Calculated properties

1. PbTiO3 (space group #160): DFT-PBE V/N 12.9 A^3/atom; vs expt.: PbTiO3 (P4mm): volume 12.62 Å³/atom (298 K, diffraction)
2. CuAlO2 (space group #160): DFT-PBE V/N 11.5 A^3/atom; vs expt.: CuAlO2 (R-3m): volume 10.04 Å³/atom (diffraction)
3. zinc blende CdSe: bond-order (force field) V/N 27.6 A^3/atom; vs expt.: CdSe (P63mc): volume 28.05 Å³/atom (diffraction)
4. Ta2NbC3 (space group #12), +2.4% [001] uniaxial strain: PET-OMat-S (machine-learned potential) V/N 11.4 A^3/atom